Calculated properties

When VTe<sub>2</sub>H [No. 160] is calculated with PET-OMat-S+D3(BJ) (machine-learned potential), the formation energy per atom is -0.30 eV atom⁻¹.
When post-perovskite magnesium metagermanate is calculated with DFT (PBEsol), the V/N is 9.2 Å3/atom. In the lab, MgGeO3 (C2/c) shows a volume of 10.88 Å³/atom (293 K, diffraction).
We ran hybrid DFT (HSE06) on SrYO [C2/m] and found that its density of states within about 0.4 eV of the Fermi energy is 0.548 states/eV per atom.
When the (100) YbNi<sub>2</sub>P<sub>2</sub> surface [No. 139] (11.5 Å thick layer) is calculated with DFT (r2SCAN) (remark: doubtful), the density of states within about 0.2 eV of the Fermi energy is 1.051 states/eV per atom.
We ran DFT (r2SCAN) on an In-for-Sn substitution (In<sub>Sn</sub>) in SrSnF<sub>6</sub> [No. 225] (substitution level 1/4) and found that its cell length a is 8.779 Å, its average of the 6 shortest interatomic distances from the doping site is 2.033 Å and its per-atom volume change ΔV/V<sub>0</sub> is 0.791 %.
When the (311) bcc gold surface (6.4 Å thick layer) is calculated with r2SCAN+SOC (remark: doubtful: it includes the strain energy of another functional's geometry), the surface energy σ is 0.97 J/m^2. Experiment gives Au (Fm-3m) a mean surface energy of 1.35 J/m².
We ran PET-OMAD-S (machine-learned potential) on Ba<sub>2</sub>Sr<sub>2</sub>Pd<sub>2</sub>Au [No. 160] and found that its Voigt–Reuss–Hill shear modulus is 13.45 GPa, its VRH Young's modulus is 35.34 GPa, its maximum zone-centre vibrational frequency of the computational cell is 109.8 1/cm, its ΔE<sub>mix</sub> vs. R-3m Sr<sub>4</sub>Pd<sub>2</sub>Au and R-3m Ba<sub>4</sub>Pd<sub>2</sub>Au is 13.70 meV per atom, its isotropic Poisson ratio (VRH) is 0.314 and its v<sub>L</sub> (polycrystal) is 2.743 km/s.
When an Ag-for-Pd substitution (Ag<sub>Pd</sub>) in Cu3Au-type PdCu<sub>3</sub> (substitution level 1/8) is calculated with MACE-MPA-0 (machine-learned potential), the substitution energy is 0.74 eV.
When neutral Hf on the Nb site (Hf<sub>Nb</sub>) in HfNbRh<sub>6</sub> [No. 123] (32-atom supercell) is calculated with hybrid DFT (HSE06), the density of states within about 0.4 eV of the Fermi energy is 0.473 states/eV per atom.
When Pd<sub>7</sub>InSb<sub>2</sub>As<sub>2</sub> [No. 12] is calculated with hybrid DFT (HSE06), the density of states within about 0.4 eV of the Fermi energy is 0.267 states/eV per atom.
We ran r2SCAN+SOC on the (10-11) Ru<sub>4</sub>Ir surface [No. 166] (9.2 Å thick layer) and found that its calculated bandgap energy is 0.00 eV.
When a neutral vanadium vacancy (Vac<sub>V</sub>) in VMo [No. 227] (supercell size: 32 atoms, chemical potential limit: V-rich) is calculated with DFT (LDA) (remark: doubtful: it includes the strain energy of another functional's geometry), the E<sub>form</sub> is 3.88 eV.